DFT results

* monoclinic KFeTe₂ (C2/c), +3% isotropic strain within the (010) plane: PBE+U max. atomic spin moment ms 3.531 μ_B
* monoclinic CdMnSe₂ (Pm), +2% isotropic strain within the (100) plane: PBEsol max. atomic spin moment ms 4.059 μ_B, strain energy per atom 5.086 meV atom⁻¹, mean in-plane stress σ∥ (positive = tensile) 1.643 GPa
* layered Li2MnO3 (C2/m), -0.8% uniaxial strain along [010]: LDA max. atomic spin moment ms 2.515 μ_B, strain energy per atom 0.514 meV atom⁻¹, uniaxial stress σ (positive in tension) -2.205 GPa [measured: unstrained Li2MnO3 (C2/m): ordered moment 2.345 μB (for Mn, 6 K, neutron powder diffraction)]
* monoclinic Ni₂Si₂O₇ (C2/m): PBE+U max. atomic spin moment ms 1.590 μ_B
* cubic KTl₂CrF₆ (Fm-3m): PBE+U max. atomic spin moment ms 2.910 μ_B
* orthorhombic Na₄AuNiO₅ (Cmcm): PBE+U max. atomic spin moment ms 1.970 μ_B
* orthorhombic Ni₅AgF₁₂ (Cmmm): r2SCAN max. atomic spin moment ms 1.760 μ_B
* spinel cobalt(II,III) oxide, -2.25% isotropic strain within the (111) plane: PBE+U (remark: not the ground state) max. atomic spin moment ms 2.295 μ_B [measured: unstrained Co3O4 (normal spinel, Fd-3m): ordered moment 3.02 μB (for Co)]
* tetragonal Sr₂MnO₃F (P4/nmm): PBE+U max. atomic spin moment ms 3.810 μ_B
* monoclinic HfVO₄ (Pc): HSEsol max. atomic spin moment ms 0.998 μ_B
* tetragonal MnHg₂S₃ (I-4m2), ε_biax = +1.5% in the (100) plane, all other strains zero: PBE max. atomic spin moment ms 4.337 μ_B
* monoclinic Co₃ZnF₈ (P2/m), uniaxial strain ε = +3% along [010]: WC max. atomic spin moment ms 2.622 μ_B